{"formula": "Zr₅Al₂C₃", "sg": "R3̄m, #166", "case": "[112̄0] axis strained uniaxially by -1.5%", "xc": "PBEsol", "average volume per atom [Å³ per atom]": 16.0}
{"formula": "BaCaTi2O6", "sg": "P4/mmm", "xc": "rigid-ion Morse (force field)", "average volume per atom [Å³ per atom]": 12.1}
{"formula": "fluorite-type PtAl2", "sg": "Fm-3m", "xc": "AM05", "average volume per atom [Å³ per atom]": 17.1, "observed": "volume 17.20 Å³/atom (diffraction)"}
{"formula": "Hf₂Ta₃N₅", "sg": "R3̄m, #166", "xc": "MACE-MPA-0 (machine-learned potential)", "average volume per atom [Å³ per atom]": 11.2}